r²SCAN predicts that hcp Rh (space group P6$_{3}$/mmc, #194) (at 4 GPa) has a density of states within about 0.2 eV of the Fermi energy of 1.600 states/eV per atom, an intraband plasma frequency ω$_{p}$ (isotropic average) of 8.572 eV, an ω$_{p}$ (basal plane) of 8.038 eV, a Drude plasma frequency for light polarized along c of 9.552 eV, a ⟨ρλ⟩ (orientational average) of 3.657 10⁻¹⁶ Ω m² and a ρλ figure of merit for basal-plane transport of 4.490 10⁻¹⁶ Ω m². Experimentally, Rh (Fm-3m) has a product of resistivity and mean free path of 4.5 10⁻¹⁶ Ω m² (film, by Fuchs' model, Fuchs-Sondheimer fit of resistivity against thickness). Experimentally, Rh (Fm-3m) at ambient pressure has a plasma energy of 4.16 eV (from infrared Drude fit, optical) and a plasma energy of 5.19 eV (from infrared Drude fit, optical).